MACE-MPA-0 (machine-learned potential) predicts that wurtzite ZnS (#186) (initial structure: wurtzite) has an energy relative to the P63mc (form 1) phase of 4.57 meV/atom.

MACE-MPA-0+D3(BJ) (machine-learned potential) gives Ag₂S (#63) (initial space group P21/c) (remark: doubtful: it relaxed to a cell whose proportions differ from the given one's by over 8%) an average volume per atom of 19.1 Å^3/atom. Experiment gives Ag2S (P21/c) a volume of 18.93 Å³/atom (diffraction).

MACE-MPA-0 (machine-learned potential) gives CaF2 (Fm-3m) (+1% uniaxial strain along [001]) a strain energy of 0.539 meV/atom and an axial stress under uniaxial loading (tensile positive) of 1.222 GPa.

r²SCAN gives KSrCO₃F (#187) (+0.75% uniaxial deformation along [0001]) (remark: without LO-TO splitting) a highest optical phonon frequency at Γ of 1441 cm^-1.

GGA-PBE gives ZnSe (#129) a calculated E_g^dir of 1.546 eV. Experimentally, ZnSe (F-43m) has a band gap of 2.6 eV (0 K).

PBE+D3(BJ) gives HfPtS₄ (#10) a reciprocal of the direction-averaged inverse hole effective mass of 0.569 mₑ, a VRH shear modulus G of 25.70 GPa, a polycrystalline Young's modulus (Hill) of 63.98 GPa and a ν_H of 0.245.

HSE gives Ge6SSe3Te2 (C2/m) a calculated band gap E_g of 0.22 eV.

rVV10 gives Ti2CS2 (I4/mmm) (on the lattice of Hf2CS2) a mean density of states in a window of roughly ±0.2 eV centred on E_F of 0.581 states/eV per atom.

MACE-MPA-0 (machine-learned potential) predicts that AlPO₄ (#4) has an average volume per atom of 16.4 Å^3/atom. Measurements on AlPO4 (P3121) find a volume of 12.89 Å³/atom (diffraction).

rigid-ion Morse (force field) gives Ca₂GeO₄ (#164) an average volume per atom of 14.2 Å^3/atom. Measurements on Ca2GeO4 (Pnma) find a volume of 14.46 Å³/atom (295 K, diffraction).

DFT-LDA gives MoP (#109) a mean density of states in a window of roughly ±0.2 eV centred on E_F of 0.583 states/eV per atom and a mean Fermi speed of 4.053 10⁵ m/s.

HSE06@PBE predicts that a sheet of In3GaSe4 (+1.2% uniaxial strain in its plane, at right angles to a shortest lattice vector) has a calculated band gap E_g of 2.02 eV.

GGA-PBE predicts that ZrMn4Si2 (P42/mnm) has a max. atomic spin moment m_s of 0.000 μ_B.

GGA-PBE gives t-ZrO₂ (biaxially strained by -3.6% in the (110) plane, cell otherwise fixed) a m_e* of 0.75 mₑ.

SevenNet-l3i5 (machine-learned potential) predicts that HfTi₂GeO₈ (#47) has an average volume per atom of 11.1 Å^3/atom.

GGA-PBE predicts that La₃Si₂ (#127) (-1.5% (110) biaxial strain) has a cell length a of 7.934 Å, a cell parameter along the c axis of 4.374 Å, a ρ_calc of 5.706 g cm⁻³, an average nearest-neighbor distance ⟨d_NN⟩ of 2.898 Å, a minimum first-shell distance around Si of 2.419 Å and a maximum distance from Si to its first-shell neighbors of 2.494 Å. Experimentally, unstrained La3Si2 (P4/mbm) has a = 7.87, c = 4.5 Å and a density of 5.633 g/cm³ (X-ray).

MACE-MPA-0 (machine-learned potential) predicts that MgAg₂SiTe₄ (#82) has a formation energy per atom of -0.31 eV per atom.

HSE06@PBE predicts that PbSi9 (I-4) (+1.8% shear strain between [110] and [001]) has a calculated E_g^dir of 1.629 eV.

GGA-PBE predicts that CuBiOTe (#129) (-1% (001) biaxial strain) has an average volume per atom of 19.9 Å^3/atom.

MACE-MPA-0+D3(BJ) (machine-learned potential) predicts that CSiO₄ (#44) (remark: without LO-TO splitting) has a highest optical phonon frequency at Γ of 1240 cm^-1.

r²SCAN gives MoNiGe₄ (#166) an average volume per atom of 16.4 Å^3/atom.

PET-OMat-S+D3(BJ) (machine-learned potential) predicts that ZrTiCo₂As₂ (#115) has a lowest ω_opt(Γ) (< 0 if imaginary) of 147.4 cm^-1.

r²SCAN gives beta′-AgZn (#221) an average volume per atom of 15.6 Å^3/atom. In the lab, it shows a volume of 15.72 Å³/atom (diffraction).

PW91 gives YTaO₄ (#115) (at 3 GPa) a calculated E_g^dir of 2.889 eV. As measured, YTaO4 (C2/c) at ambient pressure has an optical gap of 5.0 eV (single crystal, absorption edge from Tauc plots of polarized transmittance).